With DFT-PBEsol, we obtain for InAuSb2 (P3m1) a mean density of states in a window of roughly ±0.2 eV centred on EF of 0.524 states/eV per atom and an average vF of 6.581 10⁵ m/s.
With DFT-PBE, we obtain for Cu substituting for Ni in Mn3Ni3AsP2 (P-6) (1 in 9) (remark: not the ground state) a mean density of states in a window of roughly ±0.4 eV centred on EF of 0.697 states/eV per atom, a spin polarisation of the electronic states near the Fermi level of -35.77 %, a M_tot per cell of 21.52 μB and a largest on-site spin moment of 2.484 μB.
Calculations on the (010) face of Sc2S3 (discandium trisulfide) (C2/m) (16.4 Å film) with DFT-PBEsol yield an IP of 5.42 eV.
With DFT-r2SCAN, we obtain for the (11-20) face of Al2CO (aluminium monoxycarbide) (P-6m2) (3.5 Å film) a calculated band-gap energy of 2.55 eV.
Calculations on CdZnSSe (P3m1) with DFT-PBE yield a lattice parameter a of 4.085 angstrom, a c of 6.820 angstrom, a density ρ of 4.867 g/cm³, a mean nearest-neighbour distance of 2.482 angstrom and a shortest interatomic contact of 2.453 angstrom.
With DFT-PBE, we obtain for Zn2CdGa2GeO8 (Cm) an energy relative to the composition-weighted average of Cd3Ga2GeO8 and Zn3Ga2GeO8 in their Cm forms of 19.58 meV/atom.
Calculations on the Pb3S2Se(11-20) surface (P-3m1) (4.2 Å film) with PET-MAD-S 1.6 (machine-learned potential) yield an E_surf of 0.22 J/m2.
Calculations on the Ga2AlAs3(100) surface (Imm2) (8.1 Å film) with PBE+D3(BJ) yield an IP of 5.03 eV.
Calculations on a neutral Ta vacancy in TaW (Cmmm) (32-atom cell) with DFT-PBE yield an average outward relaxation of the first-neighbor shell around the defect of -0.080 angstrom and a max. displacement of host atoms of 0.104 angstrom.
Calculations on SrIn2As2 (P63/mmc) with PET-OMAD-S (machine-learned potential) yield an atomic volume of 27.9 Å^3/atom.
With rev-vdW-DF2, we obtain for a sheet of 2H-MoTe2 (P63/mmc) (1 layer) a cleavage energy Ecl of 0.34 J/m2.
Calculations on a sheet of NbMoS4 (Cm) (2 layers) with optB88-vdW yield a mean density of states in a window of roughly ±0.2 eV centred on EF of 0.476 states/eV per atom.
Calculations on orthorhombic zinc monoantimonide with DFT-r2SCAN yield a lattice parameter a of 6.216 angstrom, a b-axis length of 7.737 angstrom, a c of 8.135 angstrom, a density ρ of 6.355 g/cm³, a mean nearest-neighbour distance of 2.660 angstrom and a shortest interatomic contact of 2.658 angstrom. As measured, it has a = 6.218, b = 7.741, c = 8.115 Å (diffraction, on the paper's own axes) and a density of 6.383 g/cm³.
Calculations on the 3C-carborundum(110) surface (20.1 Å film, hydrogen-capped) with DFT (LDA) yield an IP of 5.02 eV.
Calculations on Bi substituting for Hf (site 2 of 4) in Hf4TiC2N3 (Cm) (1 in 12) with PET-MAD-S 1.6 (machine-learned potential) yield a ΔE_sub of 7.69 eV.
With DFT-HSE06, we obtain for ScAgS2 (R3m) a calculated lowest direct bandgap of 3.063 eV.